Calculations on Si8C7Ge in Pm (-0.75% uniaxial strain along [010]) with PET-OMAD-S (machine-learned potential) yield an E_strain of 0.669 meV/atom and a uniaxial stress (tension positive) of -2.557 GPa.

With PBE+D3(BJ), we obtain for SbSI in P2_1/m, #11 (-1% [100] uniaxial strain) a theoretical VBM–CBM gap of 1.31 eV. Experiment gives unstrained SbSI (paraelectric orthorhombic Pnma) a band gap of 1.89 eV (single crystal, 300 K, optical absorption spectroscopy).

With non-SCC DFTB (tight binding), we obtain for SiO2 in P6_322, #182 ((11-20) in-plane biaxial strain of -1.5%) a cell volume per atom of 14.1 A^3/atom. As measured, unstrained SiO2 (P3221) has a volume of 12.57 Å³/atom (diffraction).

With DFT (PBEsol), we obtain for zinc-blende InP in F-43m, #216 (-2.25% [110] uniaxial strain) an E_strain of 3.671 meV/atom and a uniaxial stress (tension positive) of -2.051 GPa.

With DFT (LDA), we obtain for MgS in P6_3mc, #186 ((0001) in-plane biaxial strain of -2%) an average electron effective mass of 0.25 mₑ.

With SevenNet-0 (machine-learned potential), we obtain for TaNbSi2 in R-3m (at 12 GPa) a cell volume per atom of 15.5 A^3/atom.

Calculations on cubic perovskite KTaO3 (+1.5% [110] uniaxial strain) with MACE-MPA-0+D3(BJ) (machine-learned potential) yield a cell volume per atom of 13.0 A^3/atom. When unstrained KTaO3 (Pm-3m) is measured, the volume is 12.69 Å³/atom (298 K, diffraction).

With PET-OMAD-S (machine-learned potential), we obtain for Sc3Si2Cl in P-3m1 an E_form of -0.91 eV atom⁻¹.

Calculations on a freestanding sheet of Sb2S3 (ε_biax = -2% in plane) with hybrid DFT (HSE06) yield a theoretical min. direct gap of 1.996 eV.

Calculations on TiNb4VN6 in Pmm2, #25 (under an applied pressure of 4 GPa) with DFT (r2SCAN) yield a density of states N(E) averaged over approximately EF ± 0.4 eV of 0.500 states/eV per atom.

Calculations on CdCl2-type NiCl2 in R-3m, #166 with LDA+U yield a theoretical VBM–CBM gap of 3.06 eV. In the lab, it shows a band gap of 4.7 eV (single crystal, 100 K, photoconductivity).

With GW (G0W0@LDA), we obtain for tetragonal BaTiO3 in P4mm, #99 (uniaxially strained by +1% along [001], zero transverse strain) a theoretical VBM–CBM gap of 3.42 eV. In experiments on unstrained BaTiO3 (tetragonal, P4mm), the band gap is 3.2 eV.

Calculations on Ti2PbC MAX phase with DFT (PBEsol) yield a cell volume per atom of 15.2 A^3/atom.

With DFT (PBE), we obtain for BaMnCoAs2 in I-4m2, #119 (remark: doubtful) a unit cell dimension a of 3.978 angstrom, a unit-cell edge length c of 13.15 angstrom, a mass density of 6.399 g/cc and a mean nearest-neighbour (NN) spacing of 2.606 angstrom.

With DFT (PBEsol), we obtain for spinel Ni2GeO4 ((001) in-plane biaxial strain of +1.5%) a net magnetic moment μ of 0.57 μB/atom.

Calculations on rhombohedral Bi in R-3m, #166 (under an applied pressure of 4.5 GPa) with DFT (PBE) yield a cell volume per atom of 33.0 A^3/atom. In experiments on Bi (R-3m) at ambient pressure, the volume is 35.39 Å³/atom (diffraction).